Calculated properties

| compound | symmetry | system | observed | method | remark | highest zone-center phonon [cm-1] |
|---|---|---|---|---|---|---|
| BS | Fmm2 | on the lattice of BSe | unstrained BS (rhombohedral layered r-BS, R-3m): highest zone-centre phonon 1041 cm⁻¹ (powder, Raman scattering) | rVV10 | without LO-TO splitting | 948 |
| Zr3C2S | P63/mmc | - | - | MACE-MPA-0 (machine-learned potential) | without LO-TO splitting | 548 |
| AgBaOH | P4/nmm, tetragonal | - | - | SevenNet-l3i5 (machine-learned potential) | doubtful: it relaxed to a cell whose proportions differ from the given one's by over 8%; without LO-TO splitting | 860 |
| Pb2SnCl6 | R-3m, rhombohedral | in the Pb2SnBr6 lattice | - | r²SCAN+rVV10 | doubtful: a control may not isolate what it is meant to, or may not be quite as described; without LO-TO splitting | 192 |
| wurtzite SiGe | P63mc, hexagonal | [11-20]–[0001] shear strain: +1.2% | Si0.5Ge0.5 (diamond-type random alloy, Fd-3m): highest zone-centre phonon 490 cm⁻¹ (film, 300 K, Raman scattering) | Tersoff (force field) | without LO-TO splitting | 449 |
| BaPbW2O8 | I-4m2 | - | - | PET-OMAD-S (machine-learned potential) | without LO-TO splitting | 941 |
| Ba2CoO3 | Immm, orthorhombic | - | - | rigid-ion Morse (force field) | doubtful: it relaxed to a cell whose proportions differ from the given one's by over 8%; without LO-TO splitting | 504 |
| MgLaZn | P-62m, hexagonal | - | - | PET-OMat-S (machine-learned potential) | without LO-TO splitting | 229 |
| RbKCaH4 | I4mm, tetragonal | [001]–[100] shear strain: +5.4% | - | DFT (PBEsol) | without LO-TO splitting | 1217 |
| SiH3Br | Cmc21 | at 4 GPa | - | rVV10 | without LO-TO splitting | 2297 |
| K2CuIrH6 | P-3m1, trigonal | +0.5% (0001) biaxial strain | - | r2SCAN meta-GGA | without LO-TO splitting | 1969 |
| MgPb2Se3 | P-3m1, trigonal | - | - | r2SCAN meta-GGA | without LO-TO splitting | 230 |
| In5P2AsSb2 | R3m, rhombohedral | - | - | PET-MAD-S 1.6 (machine-learned potential) | without LO-TO splitting | 318 |
| CuAgB2S4 | I-4, tetragonal | +1.2% (100) biaxial strain | - | DFT (PBEsol) | without LO-TO splitting | 641 |
| HfIr2Cu | P4/mmm | - | - | r2SCAN meta-GGA | without LO-TO splitting | 205 |
| CuCdAlSe3 | Cm, monoclinic | - | - | r2SCAN meta-GGA | without LO-TO splitting | 378 |